{"compound": "In2N4ScY", "space_group": "P4mm, tetragonal", "method": "DFT (PBE)", "remark": "doubtful", "hole mass (harmonic mean over directions) [m_e]": 0.754}
{"compound": "NaN3", "space_group": "R-3m", "method": "DFT (r2SCAN)", "hole mass (harmonic mean over directions) [m_e]": 2.120}
{"compound": "otavite (CdCO3)", "space_group": "R-3c", "method": "DFT-LDA", "hole mass (harmonic mean over directions) [m_e]": 1.506}
{"compound": "wurtzite ZnO", "space_group": "P63mc", "measured": "hole mass 0.59 m_e (wurtzite), shear modulus 45 GPa (hexagonal, 293 K, polycrystal average from single-crystal data), Young's modulus 129 GPa (approximate, value used for microwire), C11 210 GPa (single crystal), C12 121.1 GPa (single crystal, 300 K)", "method": "DFT (PBEsol)", "hole mass (harmonic mean over directions) [m_e]": 0.409, "shear modulus (Hill average) [GPa]": 39.45, "Young's modulus (Hill average) [GPa]": 108.7, "elastic constant C11 [GPa]": 203.1, "elastic constant C12 [GPa]": 126.7}